First-principles data

Sr2CdAsSb (space group Cmc21), Se_Sb center, 1 in 6
functional: LAK
calculated largest gap near E_F: 1.045 eV
calculated occupied-unoccupied gap: 0.000 eV

IrGe2 (space group C2/m), neutral v_Ge center (site 2 of 3), 36-atom cell
functional: DFT (r2SCAN)
remark: doubtful
electronic density of states near the Fermi level (within about 0.4 eV): 0.359 states/eV per atom

PbAl2O4 (space group Ama2)
functional: DFT (r2SCAN)
density ρ: 5.424 g cm⁻³
average distance from each atom to its closest neighbor: 1.831 Å
lattice constant a: 8.470 Å
lattice parameter b: 9.246 Å
c-axis length: 5.084 Å
mean interatomic distance between lead and its 8 nearest neighbouring atoms: 2.800 Å
experimental value: a = 8.458, b = 9.234, c = 5.07 Å (diffraction, on the paper's own axes); PbAl2O4 (P21): density 5640 kg/m³, or 5.64 g/cm³

NiNbP2 (space group P63/mmc), (11-20) slab, 8.4 Å film
functional: r²SCAN+rVV10
γ_surf: 2.28 J/m²

CdZn7O8 (space group P3m1), Ga substituting for Cd, 1 in 4
functional: DFT (LDA)
remark: doubtful
calculated largest gap near E_F: 0.247 eV

TiTa6W5 (space group Immm)
functional: EAM (force field)
mean atomic volume: 17.0 A^3/atom

PuCoC2 (space group Amm2), (010) slab, 4.5 Å film
functional: DFT-PBEsol
γ_surf: 2.53 J/m²

Ag7Cu2 (space group P-3m1), (10-11) surface, 9.7 Å film
functional: hybrid DFT (HSE06)
remark: doubtful: it includes the strain energy of another functional's geometry
γ_surf: 0.94 J/m²